First-principles data

The (110) facet of Mo3 N4 Ta2 W1 [P4mm, no. 99] (6.4 Å film) was studied in DFT (PBEsol), where its DOS near E_F (about ±0.2 eV) equals 0.597 states/eV per atom.
Within r2SCAN meta-GGA, Co1 O6 Pb1 Ru1 [P312, no. 149] is found to have a DOS near E_F (about ±0.2 eV) of 0.280 states/eV per atom, a DOS spin polarization near E_F of 79.27 % and a largest single-site spin moment (m_max) of 1.000 μB.
Within DFT (PBEsol), the (010) facet of Pd3 Te2 [Ibam, no. 72] (21.9 Å film) is found to have a DOS near E_F (about ±0.2 eV) of 0.606 states/eV per atom.
The (100) facet of Ca1 Hf1 Ir1 [P4/nmm, no. 129] (6.7 Å film) was studied in HSE06 hybrid DFT, where its DOS near E_F (about ±0.2 eV) equals 0.892 states/eV per atom.
Within HSE06 hybrid DFT, the (010) facet of Co4 Ni1 Ru1 [Amm2, no. 38] (7.5 Å film) is found to have a DOS near E_F (about ±0.2 eV) of 0.283 states/eV per atom, a DOS spin polarization near E_F of -28.76 % and a largest single-site spin moment (m_max) of 2.231 μB.
The (110) facet of Au2 Hf1 Zr3 [P4mm, no. 99] (4.6 Å film) was studied in DFT-LDA, where its DOS near E_F (about ±0.2 eV) equals 1.468 states/eV per atom.
A sheet of Mo1 Re1 S3 Se1 [Cm, no. 8] (1 layer) was studied in HSE06+D3(BJ), where its DOS near E_F (about ±0.2 eV) equals 0.411 states/eV per atom.
The (100) facet of Au1 In1 Pd4 [C2/m, no. 12] (16.8 Å film) was studied in r2SCAN meta-GGA (remark: doubtful), where its DOS near E_F (about ±0.2 eV) equals 0.447 states/eV per atom.
Within DFT (PBEsol), the (101) surface of U2SbN2 [I4/mmm] (10.9 Å film) is found to have a DOS near E_F (about ±0.2 eV) of 1.673 states/eV per atom, a DOS spin polarization near E_F of 98.50 % and a largest single-site spin moment (m_max) of 1.245 μB.
The (110) facet of Co2 Mg1 Nb1 [Fm-3m, no. 225] (8.4 Å film) was studied in DFT-LDA, where its DOS near E_F (about ±0.2 eV) equals 0.933 states/eV per atom and its largest single-site spin moment (m_max) equals 0.000 μB.
A sheet of Nb2 S6 W1 [C2/m, no. 12] (2 layers) was studied in rVV10 (remark: doubtful), where its DOS near E_F (about ±0.2 eV) equals 0.377 states/eV per atom.
The (0001) facet of Mo3 Ta2 [R-3m, no. 166] (18.5 Å film) was studied in HSE06 hybrid DFT, where its DOS near E_F (about ±0.2 eV) equals 0.516 states/eV per atom.
The (001) facet of rocksalt cerium monoantimonide (9.4 Å film) was studied in r2SCAN meta-GGA, where its DOS near E_F (about ±0.2 eV) equals 0.688 states/eV per atom, its DOS spin polarization near E_F equals 93.19 % and its largest single-site spin moment (m_max) equals 1.007 μB.
The (010) facet of Co1 Mo2 W2 [Cm, no. 8] (7.8 Å film) was studied in DFT (PBEsol), where its DOS near E_F (about ±0.2 eV) equals 1.057 states/eV per atom, its DOS spin polarization near E_F equals -6.77 % and its largest single-site spin moment (m_max) equals 1.244 μB.
A sheet of Hf1 S4 Sb1 [C2/m, no. 12] (2 layers) was studied in rev-vdW-DF2, where its DOS near E_F (about ±0.2 eV) equals 0.313 states/eV per atom.
Within r²SCAN+rVV10, the (100) surface of MgHf2Ni2 [P4/mbm] (10.8 Å film) is found to have a DOS near E_F (about ±0.2 eV) of 0.757 states/eV per atom.
The (010) surface of AuAl [Pnma] (8.8 Å film) was studied in HSE06 hybrid DFT (remark: doubtful), where its DOS near E_F (about ±0.2 eV) equals 0.224 states/eV per atom.
The (110) facet of Ag2 Al1 La8 [C2/m, no. 12] (9.8 Å film) was studied in DFT (PBEsol), where its DOS near E_F (about ±0.2 eV) equals 1.367 states/eV per atom.
The (100) surface of Ag8Sb [I4/mmm] (8.7 Å film) was studied in r2SCAN meta-GGA, where its DOS near E_F (about ±0.2 eV) equals 0.266 states/eV per atom.
Within optPBE-vdW, the (311) facet of Mo1 Nb1 [Fd-3m, no. 227] (7.7 Å film) is found to have a DOS near E_F (about ±0.2 eV) of 1.020 states/eV per atom.
The (001) facet of C4 Nb2 Ti3 [C2/m, no. 12] (19.6 Å film) was studied in N12, where its DOS near E_F (about ±0.2 eV) equals 0.502 states/eV per atom.
Within HSE03, Cr1 Ir1 [Cmmm, no. 65] is found to have a DOS near E_F (about ±0.2 eV) of 0.664 states/eV per atom and a mean Fermi speed of 3.790 10⁵ m/s.
Within DFT-LDA, the (110) facet of Nb1 Rh1 Ru1 Sc1 [F-43m, no. 216] (6.7 Å film) is found to have a DOS near E_F (about ±0.2 eV) of 0.785 states/eV per atom.
A (311) film of AuAl2 (about 13 Å thick, with In for the outermost Al) was studied in mBEEF, where its DOS near E_F (about ±0.2 eV) equals 0.442 states/eV per atom.
Ni2 Si4 Ti3 [C2/m, no. 12] was studied in HSE06 hybrid DFT, where its DOS near E_F (about ±0.2 eV) equals 0.316 states/eV per atom.
The (001) facet of In1 Ti8 [I4/mmm, no. 139] (7.8 Å film) was studied in r2SCAN meta-GGA, where its DOS near E_F (about ±0.2 eV) equals 1.261 states/eV per atom.
The (001) facet of In1 N1 Sc2 [Cmcm, no. 63] (4.5 Å film) was studied in HSE06 hybrid DFT, where its DOS near E_F (about ±0.2 eV) equals 0.360 states/eV per atom.
Cu5Sb [C2/m] was studied in HSE06 hybrid DFT, where its DOS near E_F (about ±0.2 eV) equals 0.192 states/eV per atom.
Within LDA+SOC, a sheet of tantalum(IV) selenide [R-3m, no. 166] (3 layers) is found to have a DOS near E_F (about ±0.2 eV) of 0.590 states/eV per atom.
barium cobaltate [Cmcm, no. 63] was studied in vdW-DF-C09, where its DOS near E_F (about ±0.2 eV) equals 0.868 states/eV per atom, its DOS spin polarization near E_F equals -50.56 % and its largest single-site spin moment (m_max) equals 1.191 μB. Measurements on BaCoO3 (P63/mmc) find an ordered moment of 0.53 μB (for Co, by neutron diffraction, on a powder).
Within HSE06 hybrid DFT, the (110) surface of Mg3AgCu2 [P4/mmm] (4.4 Å film) (remark: doubtful) is found to have a DOS near E_F (about ±0.2 eV) of 0.393 states/eV per atom.
Within SCAN+rVV10, the (001) surface of Ta6RhPt5 [Immm] (11.8 Å film) is found to have a DOS near E_F (about ±0.2 eV) of 0.787 states/eV per atom.